MnSn4 (Fmmm)
functional: HSE06
cell volume per atom: 26.2 Å^3/atom

Si (P21/m), at 8 GPa
functional: r²SCAN
maximum first-shell Si–neighbour separation r_max: 2.337 Å
volume change: -7.495 %

3R-MoTe2 (R3m), at 6 GPa
functional: B1WC
calculated E_g (direct): 1.871 eV
experiment: MoTe2 (P63/mmc) at ambient pressure: smallest direct gap = 1.06 eV (spectroscopic ellipsometry)

VMo2Mn (F-43m)
functional: vdW-DF3-opt2
bulk modulus K: 255 GPa

NPt6Zn2 (Fm-3m)
functional: PET-OMat-S (machine-learned potential)
remark: without LO-TO splitting
maximum zone-center phonon frequency (no LO-TO splitting): 473 cm-1

MgS3Zn2 (Imm2)
functional: r²SCAN
cell volume per atom: 20.6 Å^3/atom

Au3Ti (Pm-3m)
functional: PBEsol
density of electronic states g(E) within roughly 0.2 eV on either side of the Fermi level: 1.475 states/eV per atom
average electron speed at the Fermi level: 2.265 10⁵ m/s
spin polarization ratio near the Fermi energy: 54.35 %
maximum site-projected spin moment: 1.087 Bohr magnetons

SeZn (R3m)
functional: PBEsol
remark: without LO-TO splitting
maximum zone-center phonon frequency (no LO-TO splitting): 239 cm-1
experiment: SeZn (zinc blende, F-43m): highest zone-centre phonon = 205 cm⁻¹ (powder, 300 K, Raman scattering)

ordered Ga2Te1.5Se1.5 (P1), P = 2 GPa
functional: r²SCAN
low-frequency dielectric constant: 11.7

Cd4PdY (F-43m)
functional: r2SCAN-L
density of electronic states g(E) within roughly 0.2 eV on either side of the Fermi level: 0.652 states/eV per atom

CIn2NSc6 (Fm-3m)
functional: AM05
density of electronic states g(E) within roughly 0.4 eV on either side of the Fermi level: 0.358 states/eV per atom

CN3NbTi3 (P4mm)
functional: PBEsol
bulk modulus K: 301 GPa

Cu2MgS3SiTe (Cm)
functional: PBEsol
remark: without LO-TO splitting
maximum zone-center phonon frequency (no LO-TO splitting): 480 cm-1

N2VW (Pmm2)
functional: LDA
bulk modulus K: 407 GPa

AgCu4Zr (F-43m)
functional: LDA
cell volume per atom: 13.3 Å^3/atom

Al5GaSb6 (Pmm2)
functional: r²SCAN
cell volume per atom: 29.4 Å^3/atom

CMoN2Nb2 (Amm2)
functional: HSE06
calculated energy band gap: 0.00 eV

MoRhRu5W (Amm2)
functional: r2SCAN+SOC
cell volume per atom: 14.0 Å^3/atom

S5Se5SnTi4 (P3m1)
functional: optB88-vdW
remark: doubtful: it includes the strain energy of another functional's geometry
ΔH_f: -1.13 eV/atom

Cl6Rb2Zr (R-3), under biaxial strain of +3.6% in the (11-20) plane
functional: v2-sregTM
remark: doubtful: the cells may differ in a second way, such as a distortion that only some of them made, so their differences needn't come from the stated change
calculated E_g (direct): 3.746 eV

BiKS2 (R3m)
functional: HLE16
calculated energy band gap: 2.15 eV
experiment: BiKS2 (R-3m): band gap = 1.55 eV (powder, diffuse reflectance)

AlAs3B3N (Pm)
functional: PET-OMat-S (machine-learned potential)
ΔH_f: 0.23 eV/atom

Al2O6ScY (R-3)
functional: HSE06
calculated energy band gap: 6.69 eV

Nb2WZr (Fm-3m)
functional: LDA
density of electronic states g(E) within roughly 0.2 eV on either side of the Fermi level: 1.306 states/eV per atom
average electron speed at the Fermi level: 5.083 10⁵ m/s

Pt4SnZr (F-43m)
functional: r²SCAN
density of electronic states g(E) within roughly 0.2 eV on either side of the Fermi level: 0.457 states/eV per atom

Ca2Se4Si (Ama2)
functional: EV93
conduction-band effective mass: 0.55 mₑ

F6LiPt (R-3)
functional: OFR2
calculated energy band gap: 0.00 eV

CdO2Sr2Te2Zn (Cm)
functional: HSE06
maximum zone-centre phonon frequency ω_max of the modelled cell: 491.5 cm-1
mixing enthalpy with respect to Cmc21 SrZnOTe and Cmc21 SrCdOTe: -5.608 meV per atom

VBrCl (P3m1)
functional: r2SCAN+D3(BJ)
remark: not the ground state
ΔH_f: -1.57 eV/atom

Sc3Se2Si (Immm)
functional: PET-MAD-S 1.6 (machine-learned potential)
cell volume per atom: 20.7 Å^3/atom

C3HfNbW (P3m1)
functional: PET-MAD-S 1.6 (machine-learned potential)
remark: without LO-TO splitting
maximum zone-center phonon frequency (no LO-TO splitting): 721 cm-1

Ag2AsN4P (I-4)
functional: PET-OMAD-S (machine-learned potential)
cell volume per atom: 11.8 Å^3/atom